{"compound": "MoSe2", "space_group": "P-6m2", "method": "r²SCAN+rVV10", "effective mass of electrons [m_0]": 0.68, "observed": "MoSe2 (1H monolayer, P63/mmc): electron mass = 0.8 m_e (monolayer, temperature dependence of Shubnikov-de Haas oscillation amplitude)"}